Computed values

* monoclinic AgFeO(SeO3) [P21]: r2SCAN+U+rVV10 D_calc 5.17 g cm⁻³, E_hull (compound itself excluded from the hull) 108 meV atom⁻¹
* orthorhombic Sc3GeSe2 [Immm]: DFT-r2SCAN bulk modulus K 84 GPa
* monoclinic MnTiO(PO4) [C2/c]: r2SCAN+U formation energy -2.7 eV atom⁻¹
* tetragonal ZnSn2As2 [I41/amd]: r2SCAN+rVV10 D_calc 5.57 g cm⁻³, E_hull (compound itself excluded from the hull) 61 meV atom⁻¹, E_coh per atom 3.08 eV atom⁻¹, electronic density of states at the Fermi level N(EF) 0.10 per eV per atom
* Gd2TaO5 [Cm]: DFT-r2SCAN (remark: the magnetic order is undecided) magnetic moment 0.0 μB per atom
* rhombohedral PtTe [R-3m]: a Pourbaix diagram (r2SCAN, with tabulated energies of ions and oxides) fraction of atoms, not counting oxygen and hydrogen, that pass into solution or the gas phase at pH 1 and a potential of 0.8 V 50 %, volume ratio of oxygen-containing solid products to the parent phase at pH 1 and 0.8 V 0.0, Pourbaix decomposition energy at pH 1 and 0.8 V 0.57 eV atom⁻¹
* hexagonal InTiO [P-6m2]: DFT-r2SCAN magnetic moment 0.0 μB per atom
* CoSi2P3 [Imm2]: isotropic Eliashberg theory in PBEsol isotropic Eliashberg Tc 1.1 K